DFT results

Formula  Space group  System  experimental value  Theory  Result
Nb₃ZrC₄  R3̄m  biaxially strained by -1.5% in the (0001) plane  -  DFT (PBE)  lattice constant a 3.158 Å; length of lattice vector c 31.75 Å; ρ 7.591 g/cc; mean nearest-neighbour (NN) spacing 2.243 Å; distance from niobium to the closest atom in its first coordination shell 2.232 Å; d_max from Nb to its first coordination shell 2.237 Å
FeSi-type RuSi  P213  -1.5% uniaxial strain along [111]  -  PET-OMat-S (machine-learned potential)  energy relative to the unstrained structure 2.746 meV atom⁻¹; uniaxial tensile stress (negative in compression) -4.584 GPa
anhydrous magnesium sulfate (MgSO₄)  Cmcm  -  formation enthalpy -1284.9 kJ/mol (298 K)  DFT (PBEsol)  heat of formation -2.08 eV/atom
Mn5Si3-type pentatitanium trisilicide  -  -  volume 15.57 Å³/atom (diffraction)  DFT (PBEsol)  atomic volume 15.1 A^3/atom
Sn₃Ag₂Au  Fmm2  ε_[100] = -3%, uniaxial  -  PBE+D3(BJ)  atomic volume 21.5 A^3/atom
In₂SeS  Pm  Pm ordering, 56% unlike pairs  -  PBE+D3(BJ)  lattice constant a 6.849 Å; b 3.955 Å; length of lattice vector c 16.62 Å; ρ 5.079 g/cc; mean nearest-neighbour (NN) spacing 2.570 Å
HfTiO4  I-4m2  -  -  DFT (PBEsol)  atomic volume 12.6 A^3/atom
TiSiO4  P2  +0.75% uniaxial strain along [010]  -  SevenNet-0 (machine-learned potential)  energy relative to the unstrained structure 0.187 meV atom⁻¹; uniaxial tensile stress (negative in compression) 0.477 GPa